monoclinic ordered W0.8Mo0.2N [Cm, no. 8], at 4 GPa
functional: LAK
density of states within about 0.2 eV of the Fermi level: 0.497 states/eV per atom

tetragonal intermetallic CaMnSn [P4/nmm, no. 129]
functional: WC+SOC
remark: not the ground state
density of states within about 0.2 eV of the Fermi level: 0.803 states/eV per atom
largest spin moment on one atom: 3.434 μB

PbZn2Ge2 [I4/mmm]
functional: PBEsol
density of states within about 0.2 eV of the Fermi level: 0.296 states/eV per atom

hexagonal lutetium gold germanide (LuAuGe) [P6_3mc, no. 186], +1% uniaxial strain along [0001], other dimensions held
functional: PBE
remark: doubtful
density of states within about 0.2 eV of the Fermi level: 0.150 states/eV per atom

antiperovskite Mn3GaC, on the lattice of Mn3GaN
functional: r2SCAN
density of states within about 0.2 eV of the Fermi level: 0.683 states/eV per atom
spin polarisation near the Fermi level: -4.61 %
largest spin moment on one atom: 2.836 μB
observed: unstrained Mn3GaC (Pm-3m): ordered moment 1.54 μB (powder, for Mn, 150 K, neutron diffraction)

Fe5Co3Pt2 [P4/mmm], -3% biaxial strain in the (001) plane
functional: LDA
density of states within about 0.2 eV of the Fermi level: 0.999 states/eV per atom
spin polarisation near the Fermi level: -38.80 %
largest spin moment on one atom: 2.663 μB

orthorhombic intermetallic RuCu [Cmmm, no. 65]
functional: vdW-DF-C09
density of states within about 0.2 eV of the Fermi level: 1.290 states/eV per atom
mean Fermi velocity: 3.519 10⁵ m/s

marcasite-type cobalt diantimonide
functional: PBEsol
density of states within about 0.2 eV of the Fermi level: 0.308 states/eV per atom

hexagonal ZnAl2GeO6 [P-6m2, no. 187], at 1.5 GPa
functional: LDA
density of states within about 0.2 eV of the Fermi level: 0.078 states/eV per atom

hexagonal barium disilicide [P6/mmm, no. 191]
functional: r2SCAN+D3(BJ)
density of states within about 0.2 eV of the Fermi level: 0.571 states/eV per atom

monoclinic zirconium palladium selenide (ZrPdSe4) [P2/m, no. 10], on the lattice of ZrPdTe4
functional: rev-vdW-DF2
remark: doubtful
density of states within about 0.2 eV of the Fermi level: 0.281 states/eV per atom

tetragonal Mg2PbPBr3 [P4/mmm, no. 123]
functional: LDA
density of states within about 0.2 eV of the Fermi level: 0.133 states/eV per atom

Au5Ga [R32], -1% biaxial strain in the (11-20) plane
functional: PBEsol
density of states within about 0.2 eV of the Fermi level: 0.334 states/eV per atom
mean in-plane stress, positive in tension: -0.589 GPa

fcc cobalt, +0.75% uniaxial strain along [111]
functional: PBE
density of states within about 0.2 eV of the Fermi level: 1.194 states/eV per atom
mean Fermi velocity: 3.666 10⁵ m/s
spin polarisation near the Fermi level: -74.63 %
largest spin moment on one atom: 1.681 μB
energy relative to the unstrained cell: 0.587 meV/atom
uniaxial stress, positive in tension: 2.532 GPa
observed: Co (cubic close-packed (fcc), nanocrystalline, Fm-3m): ordered moment 1.8 μB (film, 21.6 nm, for Co, 300 K, SQUID magnetometry)

orthorhombic tungsten zirconium tantalum silicide (WZr2TaSi4) [Pmmm, no. 47]
functional: PBEsol
density of states within about 0.2 eV of the Fermi level: 0.571 states/eV per atom

MgCu4Sn [F-43m], -1% uniaxial strain along [110]
functional: r2SCAN
density of states within about 0.2 eV of the Fermi level: 0.143 states/eV per atom
energy relative to the unstrained cell: 0.873 meV/atom
uniaxial stress, positive in tension: -1.770 GPa

RuCuGa [I4mm], on the lattice of RuCuAl
functional: PBEsol
density of states within about 0.2 eV of the Fermi level: 0.954 states/eV per atom
mean Fermi velocity: 2.988 10⁵ m/s

Sr2HfRuO6 [C2/m]
functional: PBEsol
density of states within about 0.2 eV of the Fermi level: 0.267 states/eV per atom
spin polarisation near the Fermi level: -95.36 %
largest spin moment on one atom: 1.059 μB

TiTaSi2 [P-6m2]
functional: PBEsol
density of states within about 0.2 eV of the Fermi level: 0.415 states/eV per atom
mean Fermi velocity: 6.629 10⁵ m/s

WMoN2 [P3m1], -3% biaxial strain in the (0001) plane
functional: TPSS
density of states within about 0.2 eV of the Fermi level: 0.343 states/eV per atom

orthorhombic intermetallic RuCo3Ag2 [Pmmm, no. 47], on the lattice of RuCo3Ni2
functional: PBEsol
density of states within about 0.2 eV of the Fermi level: 0.995 states/eV per atom
spin polarisation near the Fermi level: -40.22 %
largest spin moment on one atom: 1.612 μB

manganese aluminum boride MAB phase, -0.8% uniaxial strain along [100]
functional: PBE
density of states within about 0.2 eV of the Fermi level: 0.497 states/eV per atom
spin polarisation near the Fermi level: 35.35 %
largest spin moment on one atom: 0.410 μB
energy relative to the unstrained cell: 0.645 meV/atom
uniaxial stress, positive in tension: -2.727 GPa
observed: unstrained Mn2AlB2 (Cmmm): ordered moment 0.71 μB (for Mn, at 1.6 K, by neutron diffraction)

tetrataenite (NiFe)
functional: PBEsol
density of states within about 0.2 eV of the Fermi level: 0.627 states/eV per atom
mean Fermi velocity: 4.506 10⁵ m/s
spin polarisation near the Fermi level: -30.38 %
largest spin moment on one atom: 2.522 μB
observed: Fe0.5Ni0.5 (alloy, Fm-3m): ordered moment 2.54 μB (single crystal, for Fe, 300 K, disordered, neutron scattering)

rhombohedral intermetallic RuRh [R-3m, no. 166]
functional: PBEsol
density of states within about 0.2 eV of the Fermi level: 0.987 states/eV per atom
mean Fermi velocity: 6.273 10⁵ m/s
Drude plasma energy (mean over directions): 9.326 eV
Drude plasma energy (in the basal plane): 9.574 eV
Drude plasma energy (along c): 8.811 eV
resistivity times mean free path, ρλ (mean over directions): 4.119 10⁻¹⁶ Ω m²

hexagonal LaPbPI2 [P-6m2, no. 187]
functional: rVV10
density of states within about 0.2 eV of the Fermi level: 0.234 states/eV per atom

orthorhombic HfTaSiGe [Pmm2, no. 25]
functional: PBE
density of states within about 0.2 eV of the Fermi level: 0.469 states/eV per atom

rhombohedral ordered Ta0.5Nb0.5C [R-3m, no. 166]
functional: r2SCAN
density of states within about 0.2 eV of the Fermi level: 0.346 states/eV per atom

hexagonal Ti3Co3Ge2Si [P-6, no. 174], +0.75% biaxial strain in the (10-10) plane
functional: PBEsol
density of states within about 0.2 eV of the Fermi level: 0.761 states/eV per atom
energy relative to the unstrained cell: 1.113 meV/atom
mean in-plane stress, positive in tension: 2.423 GPa

tetragonal palladium diarsenide [I4/mmm, no. 139], +2.4% biaxial strain in the (001) plane, other dimensions held
functional: LDA (VWN)
density of states within about 0.2 eV of the Fermi level: 0.426 states/eV per atom
mean Fermi velocity: 7.665 10⁵ m/s

WMo [Ama2], +2.4% uniaxial strain along [010], other dimensions held
functional: r2SCAN
density of states within about 0.2 eV of the Fermi level: 0.388 states/eV per atom
energy relative to the unstrained cell: 11.97 meV/atom
uniaxial stress, positive in tension: 9.958 GPa

β-molybdenum digermanide [I4/mmm, no. 139], +0.5% biaxial strain in the (001) plane
functional: PBE
density of states within about 0.2 eV of the Fermi level: 0.265 states/eV per atom
mean Fermi velocity: 3.896 10⁵ m/s
energy relative to the unstrained cell: 0.848 meV/atom
mean in-plane stress, positive in tension: 1.743 GPa

La2CrVO6 [P4/mmm]
functional: PBE+U
density of states within about 0.2 eV of the Fermi level: 0.040 states/eV per atom
spin polarisation near the Fermi level: 100 %
largest spin moment on one atom: 2.784 μB